{"compound": "NbW6MoPt4", "space_group": "Pm", "system": "under biaxial strain of +1% in the (010) plane", "method": "SevenNet-l3i5 (machine-learned potential)", "volume [Å³/atom]": 16}
{"compound": "AgAl", "space_group": "P-6m2", "system": "under biaxial strain of +2.4% in the (0001) plane", "method": "PBEsol", "lowest optical phonon at the zone centre (negative if imaginary) [cm⁻¹]": 139.1}
{"compound": "LiFeP", "space_group": "P4/nmm", "system": "-3% uniaxial strain along [001]", "method": "LDA", "volume [Å³/atom]": 12}
{"compound": "Hg2Zn2Se2TeS", "space_group": "P3m1", "method": "r²SCAN", "volume [Å³/atom]": 27}
{"compound": "Mn4Se3Te", "space_group": "Pmm2", "system": "-3.6% uniaxial strain along [100]", "method": "LDA", "largest spin moment on one atom [μB]": 3.849}
{"compound": "La2O2Se", "space_group": "P-3m1", "method": "PBEsol", "calculated smallest direct gap [eV]": 2.469}
{"compound": "PbGeO2", "space_group": "P4/nmm", "method": "LDA", "hole mass (harmonic mean over directions) [m_e]": 1.255}
{"compound": "CsBSe3", "space_group": "P2_1/c", "method": "PBEsol", "remark": "doubtful: the differences between the cells may be largely numerical noise or rounding", "mean electron mass [m_e]": 1.07}
{"compound": "TaN", "space_group": "P-62m", "system": "under biaxial strain of +2% in the (0001) plane", "method": "PET-OMAD-S (machine-learned potential)", "volume [Å³/atom]": 12, "experimental value": "unstrained TaN (P-62m): volume 11.34 Å³/atom (diffraction)"}
{"compound": "Sr2HfNbO6", "space_group": "I4/m", "method": "SevenNet-l3i5 (machine-learned potential)", "volume [Å³/atom]": 14}
{"compound": "BaSrTi2O6", "space_group": "P4/mmm", "system": "on the lattice of BaSrHf2O6", "method": "PBEsol", "remark": "doubtful", "mean electron mass [m_e]": 0.63}
{"compound": "Ta2NbGe6", "space_group": "C222", "method": "optB88-vdW", "density of states within about 0.2 eV of the Fermi level [states/eV per atom]": 0.384}